DFT results

formula  space group  case  functional  remark  result  measured
HgZnSe2  P3m1  -1% biaxial strain in the (0001) plane  Stillinger-Weber (force field)  -  strain energy per atom 1.772 meV atom⁻¹; average in-plane normal stress (+ tensile, − compressive) -1.131 GPa  -
CoB  Cmcm  +2.4% uniaxial strain along [100]  r2SCAN  -  average volume per atom 7.7 Å3/atom  unstrained CoB (Pnma): volume = 7.86 Å³/atom (diffraction)
Mg3Zn2O5  R-3m  -  PBEsol  -  lattice parameter a 2.997 angstrom; lattice parameter c 36.64 angstrom; density ρ 4.959 g/cm^3; average nearest-neighbour interatomic distance 2.111 angstrom; shortest bond length from Mg to its first coordination sphere 2.097 angstrom; d_max from Mg to its first coordination shell 2.114 angstrom  -
ordered Ga₀.₇₅Al₀.₂₅As₀.₇₅Sb₀.₂₅  Cm, monoclinic  uniaxial [001] strain of +0.8%  PET-OMat-S (machine-learned potential)  -  strain energy per atom 0.434 meV atom⁻¹; longitudinal stress in uniaxial tension (+) or compression (−) 0.716 GPa  -
Hf₂Ta₃N₅  R-3m, rhombohedral  -  PBEsol  -  density ρ 14.91 g/cm^3; average nearest-neighbour interatomic distance 2.202 angstrom; lattice parameter a 3.128 angstrom; lattice parameter c 38.24 angstrom; average Ta-site bond length (6 nearest neighbors) 2.194 angstrom  -
ordered Sn₀.₁₂₅Si₀.₈₇₅  P3m1, trigonal  in the GeSi₇ lattice  WC  -  density of electronic states g(E) within roughly 0.2 eV on either side of the Fermi level 0.106 states/eV per atom  -
ordered MgS₀.₂₅Se₀.₂₅Te₀.₅  Amm2, orthorhombic  -  PBEsol  -  density ρ 3.374 g/cm^3; average nearest-neighbour interatomic distance 2.580 angstrom; lattice parameter a 8.652 angstrom; unit-cell parameter b 8.663 angstrom; lattice parameter c 12.17 angstrom  -
monoclinic Li₂ZrO₃  C2/c, monoclinic  biaxially strained by -1.5% in the (001) plane  rigid-ion Morse (force field)  -  strain energy per atom 3.134 meV atom⁻¹; average in-plane normal stress (+ tensile, − compressive) -3.428 GPa  -
CoFe  Cmmm, orthorhombic  biaxially strained by -3% in the (001) plane  EAM (force field)  -  strain energy per atom 25.81 meV atom⁻¹; average in-plane normal stress (+ tensile, − compressive) -13.05 GPa  -
hawleyite (CdS)  -  biaxially strained by +1.5% in the (111) plane  LDA  -  CBM effective mass 0.08 m_e  unstrained CdS (P63mc): electron mass = 0.2 m_e (at Γ)
Fe₂PtNi  Pmmm, orthorhombic  biaxially strained by +3% in the (010) plane  PET-OMat-S (machine-learned potential)  -  average volume per atom 13.0 Å3/atom  -
Pd₃IrPt₂Ge₃  Pm, monoclinic  biaxially strained by -3% in the (010) plane  PBE  -  density of electronic states g(E) within roughly 0.2 eV on either side of the Fermi level 0.287 states/eV per atom  -
VSn₂S₅Se  P3m1, trigonal  uniaxial [1-100] strain of -2.4%  HSEsol  -  calculated Eg 0.00 eV  -
cubic PbZrO₃  Pm-3m, cubic  -  r2SCAN  -  CBM effective mass 0.29 m_e  -
TiS₂  P4₂/nmc, tetragonal  under 8 GPa  PBEsol  without LO-TO splitting  top zone-centre optical mode 418 cm⁻¹  -
bcc Mo  -  -  PBE  -  lattice parameter a 3.159 angstrom; density ρ 10.10 g/cm^3; average nearest-neighbour interatomic distance 2.736 angstrom  a = 3.15 Å (bcc, 298 K), density = 10.2 g/cm³ (bcc, 298 K)
ordered Ga₀.₅Al₀.₅N  P3m1, trigonal  -  LDA  -  calculated Eg 2.89 eV  -
InYAs₂N₄  P-4m2, tetragonal  -  AM05  -  density of electronic states g(E) within roughly 0.2 eV on either side of the Fermi level 0.068 states/eV per atom  -
ZnZrI6  R3  -  PBE+D3(BJ)  -  directionally averaged hole effective mass (harmonic mean) 0.654 m_e  -
ordered In₀.₂₅Ga₀.₇₅N  Cm, monoclinic  biaxially strained by -3% in the (100) plane  LDA  -  strain energy per atom 28.19 meV atom⁻¹; average in-plane normal stress (+ tensile, − compressive) -12.61 GPa  -
Bi₂RuFeO₆  R3, rhombohedral  biaxially strained by +2% in the (0001) plane  MACE-MPA-0 (machine-learned potential)  -  average in-plane normal stress (+ tensile, − compressive) 2.309 GPa  -
ordered Zr₀.₇₅Ti₀.₂₅PtSi  Pm, monoclinic  biaxially strained by -1% in the (001) plane  r2SCAN  -  strain energy per atom 3.759 meV atom⁻¹; average in-plane normal stress (+ tensile, − compressive) -3.762 GPa  -
Ti₂Mo₂C₃  R3m, rhombohedral  biaxially strained by +1% in the (0001) plane  PBE  -  density of electronic states g(E) within roughly 0.2 eV on either side of the Fermi level 0.556 states/eV per atom; strain energy per atom 3.778 meV atom⁻¹; average in-plane normal stress (+ tensile, − compressive) 5.043 GPa  -
layered perovskite Sr₂RuO₄  I4/mmm, tetragonal  biaxially strained by +3% in the (100) plane  PW91  doubtful  magnetization M 0.00 μB/atom  -
ordered In₀.₅Ga₀.₅N  Pmc2₁, orthorhombic  -  PET-MAD-S 1.6 (machine-learned potential)  -  lowest q = 0 optical phonon frequency ν_opt (minus sign if imaginary) 92.64 cm⁻¹  -
SrCd₂P₂  P-3m1, trigonal  -  PBEsol  -  calculated Eg 0.78 eV  band gap = 1.29 eV (a direct gap, at 298 K, by photoluminescence, on a powder)
ordered CoGe₀.₅Si₀.₅  P2₁, monoclinic  biaxially strained by -0.8% in the (100) plane  PBE  -  lattice parameter a 4.569 angstrom; unit-cell parameter b 4.501 angstrom; lattice parameter c 4.514 angstrom; density ρ 7.820 g/cm^3; average nearest-neighbour interatomic distance 2.341 angstrom; shortest bond length from Si to its first coordination sphere 2.320 angstrom  -
CoNi2Al3  P4/mmm  +1% biaxial strain in the (001) plane  LDA  -  average volume per atom 11.4 Å3/atom  -
ordered Y₂Ga₀.₅Al₀.₅Sb₃  Pm, monoclinic  -  r2SCAN  -  density ρ 5.404 g/cm^3; average nearest-neighbour interatomic distance 2.848 angstrom; lattice parameter a 8.851 angstrom; unit-cell parameter b 4.426 angstrom; lattice parameter c 9.513 angstrom; angle between the a and c axes of the conventional cell 102.7 °  -
TaSbO₅  Pm, monoclinic  -  HSE06  -  calculated minimum direct band gap 3.209 eV  -
In₂Al₂PBi₃  Pmm2, orthorhombic  -  PBE  -  average volume per atom 33.1 Å3/atom  -
ordered CaSn₀.₅Ge₀.₅F₄  P4mm, tetragonal  -  HSE06@PBE  -  calculated Eg 4.69 eV  -